Simulation summary

| formula | symmetry | case | functional | remark | result | experimental value |
|---|---|---|---|---|---|---|
| SnTeS4 | - | Bi substituting for Sn in a sheet, 1 in 12 | GGA-PBEsol | - | largest spin moment on one atom 0.043 μB | - |
| monoclinic Cr2Cu2S6Sb | C2/m | - | HSE06 | - | largest spin moment on one atom 2.976 μB | - |
| Co2Ge3O8 | C2/m | Al substituting for Ge (site 2 of 2), 1 in 6 | r²SCAN | doubtful: the run may have ended in a false, metastable or unconverged electronic or spin state | largest spin moment on one atom 2.699 μB | - |
| monoclinic Ag2Cr2MnS6 | C2/m | (010)-oriented surface, 5.1 Å thick film | r²SCAN | doubtful: the run may have ended in a false, metastable or unconverged electronic or spin state | largest spin moment on one atom 3.400 μB | - |
| Gd6BiO12 | R-3 | neutral Cu interstitial, 38-atom cell | r²SCAN | - | largest spin moment on one atom 6.906 μB | - |
| tetragonal CoCu2O2S2Sr2 | I4/mmm | (100)-oriented surface, 7.6 Å thick film | HSE12 | - | largest spin moment on one atom 2.581 μB | - |
| tetragonal Cl5Cs2MoO | I4mm | (100)-oriented surface, 14.3 Å thick film | HSE12s | - | largest spin moment on one atom 0.507 μB | - |
| cubic Cu3MnTe4 | P-43m | - | HSE12 | - | largest spin moment on one atom 4.114 μB | - |
| trigonal Ca2MnO3 | P-3m1 | - | PBEsol+SOC | - | largest spin moment on one atom 4.432 μB; largest orbital moment on one atom, in size 0.001 μB | - |
| rhombohedral FeLa2LiO6 | R-3 | - | mBEEF | not the ground state | largest spin moment on one atom 2.445 μB | - |
| NaMn3O6 | C2/m | - | MS0 | - | largest spin moment on one atom 2.456 μB | - |
| wolframite-type MoNiO4 | P2/c | - | GGA-PBEsol | not the ground state | largest spin moment on one atom 1.476 μB | MoNiO4 (C2/m): ordered moment = 1.62 μB (for Ni, 1.5 K, neutron powder diffraction) |
| ZrTiV2N4 | R3m | Ni substituting for V (site 1 of 4), 25% Ni | HSE06 | - | largest spin moment on one atom 1.604 μB | - |
| low-temperature orthorhombic La2NiO4 | - | - | vdW-DF2 | doubtful: the moment doesn't fit the electron count, so bands are partly filled on this k-mesh | largest spin moment on one atom 1.151 μB | ordered moment = 1.7 μB (for Ni, roughly, by neutron diffraction) |
| Rb2VF4 | I4/mmm | - | r²SCAN+rVV10 | - | largest spin moment on one atom 2.397 μB | - |
| V2MnBr6 | C2/m | - | r²SCAN+rVV10 | not the ground state | largest spin moment on one atom 4.618 μB | - |